Simulation summary

- MnNiPd2 in Pmm2: PBE electronic DOS in a window of about ±0.2 eV centered on the Fermi energy 1.149 states/eV per atom, average Fermi velocity 2.299 10⁵ m/s, spin polarization near the Fermi level -6.95 %, largest local spin magnetic moment μ_spin 3.563 Bohr magnetons
- Si2SSe3 in C2: LAK directionally averaged hole effective mass (harmonic mean) 1.004 m₀
- AlO4P in I-4, +2% (001) biaxial strain: r2SCAN calculated lowest direct band-gap energy E_dir 6.398 eV
- Bi2MoO8Ti in C2: MS2 (remark: doubtful: it includes the strain energy of another functional's geometry) ΔHf -1.9 eV atom⁻¹
- CuHf in Pm-3m: LDA average Fermi velocity 2.756 10⁵ m/s, largest local spin magnetic moment μ_spin 0.000 Bohr magnetons
- MoSi2C3 in P3m1: PBEsol electronic DOS in a window of about ±0.4 eV centered on the Fermi energy 0.270 states/eV per atom
- SiGe3 in P3m1: GFN1-xTB (tight binding) volume 24 Å³/atom
- GaIn2S9Sb3, freestanding sheet: HSE06@PBE (remark: doubtful) ionization energy 5.9 eV
- SnGeSe2, sheet: PBE0@PBE calculated lowest direct band-gap energy E_dir 2.001 eV
- CrO5TlV in Pmn21: r2SCAN net magnetic moment μ 0.2 μB/atom
- Br2CsHgI in P4/mmm: PET-OMAD-S (machine-learned potential) frequency of the lowest Γ-point optical mode (negative values denote imaginary frequencies) 10.33 1/cm
- Br2CuNa in R-3m: LDA electron effective mass 0.23 m₀
- Lu2GaAlO6 in C2/m: MACE-MPA-0 (machine-learned potential) Hill shear modulus 83.17 GPa, modulus of elasticity (Hill average) 215.7 GPa, polycrystalline Poisson's ratio ν (Hill average) 0.297, vL (polycrystal) 5.981 km/s, isotropic aggregate VS 3.215 km/s, elastic-constant Debye temperature TD 477.7 K
- wurtzite InSb, -1.5% (0001) biaxial strain: PBEsol a 4.531 Å, lattice parameter c 7.630 Å, ρ 5.793 g/cm^3, average nearest-neighbour interatomic distance 2.797 Å, d_min(In–first shell) 2.797 Å, longest In–X distance (X = first-shell neighbor) 2.824 Å [measured: InSb (P63mc): a = 4.571, c = 7.522 Å (nanostructure, X-ray diffraction); unstrained InSb (F-43m): density = 5.775 g/cm³ (298 K)]
- AlB3P3Sb in Amm2: PET-MAD-S 1.6 (machine-learned potential) elastic-constant Debye temperature TD 605.9 K
- Mg3Zn5O8 in Pm: rigid-ion Morse (force field) volume 12 Å³/atom